First-principles data

WSrO<sub>4</sub> in No. 141 / SevenNet-0 (machine-learned potential) / bulk modulus K 59 GPa [lab value: WSrO4 (scheelite, I41/a): bulk modulus 63 GPa (powder, ADXRD in diamond-anvil cell)]